Crystal & Symmetry & Case & Theory & Remark & Result & measured \\
\hline
TiYNO$_2$ & I2$_1$2$_1$2$_1$, #24 & - & r2SCAN+D3(BJ)-ATM & - & heat of formation -3.01 eV per atom & - \\
ordered Be$_2$Zr$_{0.5}$Ti$_{0.5}$ & Immm, #71 & (001) in-plane biaxial strain of -1% & r2SCAN meta-GGA & - & a-axis length 3.687 Å; cell length b 6.072 Å; lattice parameter c 6.599 Å; mass per unit volume 3.937 g cm⁻³; mean nearest-neighbour distance 2.307 Å; shortest center-to-vertex distance in the Ti coordination polyhedron 2.541 Å & - \\
Nb5Pb & Cmmm & - & DFT (PBEsol) & - & cell volume per atom 18.4 Å³/atom & - \\
PbHgS$_2$ & P-4m2, #115 & - & WC & doubtful: the cell and its end members may not have kept one structure & HgS–PbS mixing energy (F-43m endmembers as reference) 30.41 meV atom⁻¹ & - \\
Cd2Hg2SeSTe2 & Pm & - & DFT-LDA & - & heat of formation -0.32 eV per atom & - \\
α-quartz silicon dioxide & - & (0001) in-plane biaxial strain of +2% & DFT (PBEsol) & - & cell volume per atom 13.3 Å³/atom & unstrained SiO2 (P3221): volume = 12.55 Å³/atom (diffraction) \\
Zn$_3$Mg$_2$STe$_4$ & R3m, #160 & - & PET-OMAD-S+D3(BJ) (machine-learned potential) & without LO-TO splitting & highest phonon wavenumber at q = 0 (without LO–TO splitting) 327 cm-1 & - \\
FeAsTe & P2$_1$/c, #14 & - & HSE06 hybrid DFT & - & cell volume per atom 17.6 Å³/atom & - \\
LiNaTe & F-43m, #216 & - & HSE06+BSE & - & n(589 nm) with excitonic effects 2.604 & - \\
sulfur mononitride & P2$_1$/c, #14 & external pressure of 6 GPa & PBEsol+D4 & without LO-TO splitting & highest phonon wavenumber at q = 0 (without LO–TO splitting) 952 cm-1 & - \\
In3Al2P3Sb2 & R3m & - & PET-OMat-S (machine-learned potential) & without LO-TO splitting & highest phonon wavenumber at q = 0 (without LO–TO splitting) 405 cm-1 & - \\
Bi$_2$Ba$_2$O$_5$ & Ima2, #46 & - & MACE-MPA-0 (machine-learned potential) & - & lowest q = 0 optical phonon frequency ν$_{opt}$ (minus sign if imaginary) -62.68 cm-1 & - \\